Within Boltzmann equation in r2SCAN+rVV10, GeSbSe in C2/m is found to have a wave-like tunneling fraction of the lattice thermal conductivity at 300 K from the Boltzmann transport equation with r2SCAN of 1.00 %, a κ_L,max/κ_L,min (r2SCAN+vdW, 300 K) of 4.7, a lowest principal lattice thermal conductivity at 300 K from the phonon Boltzmann equation with r2SCAN force constants of 1.23 W m-1 K-1, a mean relative phonon linewidth at 300 K (dispersion-corrected r2SCAN) of 1.4 % and a BTE-calculated mean phonon thermal conductivity κ_ph at 300 K using the r²SCAN functional of 3.18 W m-1 K-1.

Within r2SCAN+U, CuBO2 in I-4m2 is found to have a formation enthalpy of -1.75 eV per atom.

Within a fit to the RPA's screening (on r2SCAN's bands), MgCd4S5 in I-4 is found to have a range-separation parameter of 1.22 Å⁻¹.

Pd5Ag2Au5 in P-4m2 (spin-orbit: if heavy) was studied in the bands' velocities (r2SCAN, with PBEsol's spin-orbit correction), where its r2SCAN plasma frequency equals 4.23 eV.

orthorhombic Ag3Sn was studied in r²SCAN, where its logarithmic average phonon frequency ω_log in r2SCAN equals 9.0 meV and its λ_ep⟨(ħω)²⟩ equals 39 meV².

Within the Boltzmann equation for a metal (on r2SCAN's electron-phonon coupling, with PBEsol's spin-orbit correction), Pd4Au4Sb in I4/mmm (spin-orbit: if heavy) is found to have a phonon contribution to the electrical resistivity at 300 K at the r2SCAN level, with any spin-orbit coupling (SOC) correction included of 18.07 micro-ohm cm, a r2SCAN electron-phonon resistivity at 300 K in the lowest-resistivity direction, including any SOC correction of 14.02 micro-ohm cm, a resistivity anisotropy ρ_max/ρ_min (r2SCAN, with any spin-orbit correction) of 1.51, an electronic mean free path ℓ at T = 300 K from r²SCAN, with any spin–orbit coupling correction included of 11.2 nm, a Drude relaxation time at 300 K (r2SCAN, with any spin-orbit correction) of 16.2 fs and a ρ(300 K) for 8 nm × 8 nm wire (r2SCAN, SOC-corrected where applicable) of 29.4 micro-ohm cm.

Ba3LaZr2Ti2N8 in Cm was studied in r2SCAN+rVV10, where its computed electronic band gap equals 0.00 eV.

Within r²SCAN, WRe3 in P63/mmc is found to have a calculated density of 20.49 g/cc, a cohesive energy E_c of 7.49 eV per atom and a density of states at the Fermi level of 1.016 per eV per atom.

CsNdO2 in P63/mmc was studied in r²SCAN, where its formation enthalpy equals -2.77 eV per atom.

Within r²SCAN, Hf3Mo in Fm-3m is found to have a computed electronic band gap of 0.00 eV.

Within r²SCAN, thiospinel CuTi2S4 in Fd-3m is found to have a computed electronic band gap of 0.00 eV. Experimentally, it has a band gap of 0 eV (a metal, no gap).

AlMoF6 in R-3 (temperature: 300) was studied in r2SCAN+U+rVV10, where its r2SCAN+U BTE 4ph share of heat-carrying phonon scattering at T = 300 K equals 7.0 % and its thermal-conductivity-weighted median phonon mean free path Λ_50 at 300 K (Boltzmann transport, r2SCAN with Hubbard U) equals 44.7 nm.

Y2Bi3Te in P4/nmm was studied in r2SCAN+rVV10, where its calculated density equals 8.66 g/cc, its energy relative to competing phases equals 71 meV per atom, its cohesive energy E_c equals 4.05 eV per atom and its density of states at the Fermi level equals 0.37 per eV per atom.

Ca4CoHf5Ti5TaO28 in P1 was studied in r2SCAN+rVV10, where its formation enthalpy equals -3.46 eV per atom.

Cd2AsP in P212121 was studied in r2SCAN+rVV10, where its formation enthalpy equals -0.12 eV per atom.

Within HSE, Er2MoO6 in P2/c (temperature: 300) is found to have a κ_L along the highest-κ_L direction (BTE, HSE06, 300 K) of 4.50 W m-1 K-1, an average lattice thermal conductivity without isotope scattering at 300 K from the Boltzmann transport equation using HSE06 of 3.80 W m-1 K-1, a four-phonon scattering fraction for heat-carrying phonons at 300 K (BTE, HSE06) of 4.4 %, a phonon mean-free-path at a normalised accumulated thermal conductivity of 0.5 at 300 K (Peierls–Boltzmann equation, HSE06) of 38.0 nm, an a-axis lattice thermal conductivity at 300 K (BTE, HSE06) of 3.27 W m-1 K-1 and a bb component of the lattice thermal conductivity tensor at 300 K (BTE with HSE06 force constants) of 4.50 W m-1 K-1.

Cs5GeSb2As in Pnma was studied in HSE, where its net spin moment equals 0.00 Bohr magnetons per atom.

Within r²SCAN, HfGeBr3Cl3 in R3 is found to have a net spin moment of 0.00 Bohr magnetons per atom.

Ba2YAlO5 in P21/c was studied in r²SCAN, where its calculated density equals 5.40 g/cc, its energy relative to competing phases equals -8 meV per atom and its cohesive energy E_c equals 6.23 eV per atom.

Within HSE, Sr2LuTaS6 in P21/c is found to have a net spin moment of 0.00 Bohr magnetons per atom.

Within Boltzmann equation in PET-MAD, on a structure that the potential relaxed and DFT didn't, Cs4Mg3Cl10 in I4/mmm (temperature: 300) is found to have a κ_C/(κ_P + κ_C) at 300 K (phonon BTE, ML potential) of 23.25 %, a Γ_4ph/Γ_total of heat-carrying modes (300 K, BTE, ML potential) of 10.8 %, a phonon MFP at 50% of cumulative κ_L at 300 K from the Boltzmann transport equation with an MLIP of 5.0 nm, a phonon thermal conductivity along a at 300 K from the BTE with MLIP force constants of 1.32 W m-1 K-1, a κ_ph,b (300 K, MLIP + BTE) of 1.32 W m-1 K-1 and a lattice thermal conductivity κ_L in the c direction at 300 K from the phonon BTE with a machine learning interatomic potential of 0.65 W m-1 K-1.

Sr3CaCo4N4 in Pmmm was studied in r²SCAN, where its bulk elastic modulus equals 93 GPa.

CdNiPd2O6 in Cmmm was studied in r2SCAN+U, where its calculated density equals 7.26 g/cc and its energy relative to competing phases equals 51 meV per atom.

wulfenite (lead molybdenum oxide) in I41/a (wavelength: 589) was studied in HSE06 with independent particles, at long wavelengths, where its n(0) (HSE06, IPA) equals 2.21 and its static birefringence Δn (HSE06, IPA) equals 0.070. When PbMoO4 (I41/a) is measured, the refractive index is 2.39 (at 633 nm) and the size of the birefringence is 0.121 (wulfenite, at 589 nm, uniaxial negative).